Compound & Space group & System & Method & Remark & Result & experiment \\
\hline
In2AlAs3 & Cm & - & HSE12s & - & volume per atom 22 A^3/atom & - \\
TaPt2SSe5 & P3m1 & - & r²SCAN & - & electronic density of states near the Fermi level (within about 0.2 eV) 0.241 states/eV per atom & - \\
GaAl4PSb4 & R3m & biaxial ε_∥ = +3%, (0001) plane & GGA-PBEsol & - & lowest q = 0 optical phonon frequency ν_opt (minus sign if imaginary) 36.53 cm⁻¹ & - \\
Mg3Sc6HfTi2 & Cmmm & - & GGA-PBEsol & doubtful: it relaxed to a cell whose proportions differ from the given one's by over 8% & electronic density of states near the Fermi level (within about 0.4 eV) 1.128 states/eV per atom; arithmetic mean of the Voigt and Reuss shear moduli 33.70 GPa; Young's modulus (Voigt–Reuss–Hill average) 85.43 GPa; maximum zone-centre vibrational frequency of the computational cell 248.4 cm⁻¹; mixing energy relative to MgSc2Hf and MgSc2Ti in the P4/mmm structure 5.157 meV per atom; Hill-averaged Poisson ratio 0.267 & - \\
SrAgSCl & P4/nmm & +2.4% uniaxial strain parallel to [001] & r2SCAN+D3(BJ)-ATM & - & volume per atom 23 A^3/atom & - \\
BaAgSn & Imm2 & - & PET-OMat-S (machine-learned potential) & without LO-TO splitting & top zone-centre optical mode 124 cm⁻¹ & - \\
H3S2 & P1 & at 1.5 GPa & r2SCAN+rVV10 & - & volume per atom 13 A^3/atom & - \\
MgTiO3 & C2/m & - & r²SCAN & - & volume per atom 11 A^3/atom & MgTiO3 (R-3): volume 10.25 Å³/atom (diffraction) \\
InGaAlP3 & Cmc21 & - & GGA-PBEsol & - & conduction-band effective mass 0.21 mₑ & - \\
Co3Si & P63/mmc & biaxial ε_∥ = +1%, (10-10) plane & PET-MAD-S 1.6 (machine-learned potential) & - & volume per atom 10 A^3/atom & - \\
BaPtAu4 & Cmmm & at 2 gigapascals & SevenNet-0 (machine-learned potential) & - & lowest q = 0 optical phonon frequency ν_opt (minus sign if imaginary) 23.25 cm⁻¹ & - \\
MgPb3SnSe5 & R3m & - & rev-vdW-DF2 & doubtful: the gap is so narrow that the bands may be crossed or inverted & calculated direct gap E_g,dir 0.212 eV & - \\